Simulation summary

Ga4TeSe2S in P3m1, No. 156, point defect Pb(Ga) (site 2 of 4), 1 out of 16 by r2SCAN+D3(BJ) => a-axis lattice constant 3.845 Å, unit-cell edge length c 16.25 Å, average distance from the dopant site to its 4 nearest neighbors 2.713 Å, volume change per atom 2.691 %
RbNaHI in P4mm, (110) surface, 9.2 Å film by AM05 => ionization energy 4.15 eV
Nb3CN2 in I4/mmm, No. 139 by LDA => DOS near EF (about ±0.4 eV) 0.454 states/eV per atom
SnSSe in Cm, No. 8 by HSEsol => calculated maximum gap around the Fermi energy 1.421 eV, calculated electronic gap between occupied and empty levels 1.421 eV [experiment: SnSSe (alloy, P-3m1): band gap = 1.59 eV (nanostructure, diffuse reflectance)]